Simulation summary

- xenotime YPO4 (I41/amd): B3LYP a-axis length 6.956 Å, c-axis lattice parameter 6.059 Å [measured: a = 6.88 Å (H0_3 type)]
- NbSe3 (P21/m): vdW-DF3-opt2 a-axis length 10.031 Å, b-axis length 3.479 Å, c-axis lattice parameter 15.531 Å, unit-cell angle β 108.09 °
- K2Ca(CO3)2 (R-3m): vdW-DF-cx a-axis length 5.398 Å, c-axis lattice parameter 17.860 Å [measured: a = 5.38, c = 18.12 Å (bütschliite)]
- zinc-blende InSb (F-43m): HSE06+D3 a-axis length 6.446 Å [measured: a = 6.48 Å (300 K)]
- Pb3Y5 (P63/mcm, no. 193): vdW-DF2 a-axis length 9.240 Å, c-axis lattice parameter 6.797 Å
- Gd2CuO4 (I4/mmm): GGA-PBE a-axis length 3.908 Å, c-axis lattice parameter 11.979 Å [measured: a = 3.892, c = 11.878 Å (295 K, X-ray diffraction)]
- LiH3Se2O6 (Pc, no. 7): r²SCAN+rVV10 a-axis length 5.388 Å, b-axis length 7.812 Å, c-axis lattice parameter 7.058 Å, unit-cell angle β 122.49 °
- aragonite CaCO3 (Pnma): GGA-PBE a-axis length 5.817 Å, b-axis length 5.006 Å, c-axis lattice parameter 8.023 Å [measured: a = 5.748, b = 4.965, c = 7.964 Å (diffraction, on the paper's own axes)]
- cubic Laves phase Co2Hf: vdW-DF2 a-axis length 7.014 Å [measured: a = 6.898 Å (diffraction)]
- RbPSe6 (Pca21): GGA-PBE a-axis length 12.439 Å, b-axis length 7.068 Å, c-axis lattice parameter 11.728 Å [measured: a = 11.776, b = 6.858, c = 11.46 Å (293 K, diffraction, on the paper's own axes)]
- double perovskite TiMgLa2O6: GGA-PBE a-axis length 5.582 Å, b-axis length 5.655 Å, unit-cell angle β 125.11 ° [measured: a = 5.564 Å (powder XRD, on the paper's own axes)]
- full-Heusler VRu2Ge: BEEF-vdW a-axis length 6.039 Å
- neodymium orthoferrite (FeNdO3): r²SCAN a-axis length 5.610 Å, b-axis length 7.761 Å, c-axis lattice parameter 5.443 Å [measured: a = 5.579 Å (polycrystal, 295 K, powder XRD, on the paper's own axes)]
- cubic CaTiO3 (Pm-3m): rVV10 a-axis length 3.890 Å [measured: a = 3.897 Å (cubic perovskite)]
- YCd4O10B3 (Cm, no. 8): GGA-PBE a-axis length 8.007 Å, b-axis length 15.917 Å, c-axis lattice parameter 3.531 Å, unit-cell angle β 100.16 °
- AlNiY (P-62m, no. 189): LDA a-axis length 6.878 Å, c-axis lattice parameter 3.748 Å [measured: a = 7.039 Å (single crystal, single-crystal X-ray diffraction)]
- WCaSr2O6 (P21/c, no. 14): SCAN a-axis length 5.732 Å, b-axis length 5.864 Å, c-axis lattice parameter 9.978 Å, unit-cell angle β 125.12 ° [measured: a = 5.77, b = 5.854 Å (powder X-ray diffraction, on the paper's own axes)]
- K4GeP4S12 (C2/c, no. 15): r²SCAN a-axis length 12.310 Å, b-axis length 7.940 Å, c-axis lattice parameter 23.455 Å, unit-cell angle β 100.41 °
- cubic BAs: r²SCAN+D3 a-axis length 4.764 Å [measured: a = 4.777 Å (cubic, 298 K)]
- vulcanite CuTe (Pmmn): RPBE (remark: it relaxed far from the starting structure) a-axis length 3.294 Å, b-axis length 4.097 Å, c-axis lattice parameter 9.518 Å [measured: a = 3.1, b = 4.02, c = 6.86 Å (diffraction, on the paper's own axes)]
- defect chalcopyrite Ga2ZnSe4: PBE0 a-axis length 5.592 Å, c-axis lattice parameter 10.932 Å [measured: a = 5.496, c = 10.99 Å (defect chalcopyrite, 298 K, structure assignment uncertain)]
- Pb4B2O10S (P21/c, no. 14): GGA-PBEsol a-axis length 6.924 Å, b-axis length 15.937 Å, c-axis lattice parameter 9.537 Å, unit-cell angle β 109.52 °
- AlCl3 (C2/m): PBE+D3 a-axis length 5.942 Å, b-axis length 10.285 Å, c-axis lattice parameter 6.194 Å, unit-cell angle β 108.18 ° [measured: a = 5.914, b = 10.234, c = 6.148 Å (diffraction structure refinement, on the paper's own axes)]
- cubic perovskite CoKF3: r²SCAN+rVV10 a-axis length 4.032 Å [measured: a = 4.071 Å (cubic perovskite, X-ray diffraction)]
- delta-PbCsI3: r²SCAN a-axis length 10.675 Å, b-axis length 4.851 Å, c-axis lattice parameter 18.028 Å [measured: a = 10.455, b = 4.801, c = 17.773 Å (powder X-ray diffraction, on the paper's own axes)]
- CuSr2O2Cl2 (I4/mmm, no. 139): RPBE (remark: it relaxed far from the starting structure) a-axis length 3.998 Å, c-axis lattice parameter 19.758 Å [measured: a = 3.975, c = 15.618 Å (diffraction)]
- Mo2FeRbO8 (P-3m1, no. 164): PBE+D3 (remark: D3 may have made this false) a-axis length 5.746 Å, c-axis lattice parameter 7.626 Å [measured: a = 5.69, c = 7.48 Å]
- trirutile Ta2MgO6: r²SCAN+D3 a-axis length 4.711 Å, c-axis lattice parameter 9.174 Å [measured: a = 4.713, c = 9.187 Å (trirutile)]
- Ba2YbTaO6 (Fm-3m): GGA-PBEsol a-axis length 8.362 Å [measured: a = 8.39 Å (diffraction)]
- CrB-type ScSi (Cmcm, no. 63): r²SCAN+D3 a-axis length 3.967 Å, b-axis length 9.837 Å, c-axis lattice parameter 3.644 Å [measured: a = 3.988, b = 9.882, c = 3.659 Å (powder, experimental cell quoted from ICSD 42946, on the paper's own axes)]
- BaV2O6·H2O (P212121, no. 19): revPBE+D3 a-axis length 7.435 Å, b-axis length 9.031 Å, c-axis lattice parameter 9.791 Å
- khatyrkite (Al2Cu): optB88-vdW a-axis length 6.088 Å, c-axis lattice parameter 4.845 Å [measured: a = 6.063, c = 4.872 Å (Al2Cu type (tI12))]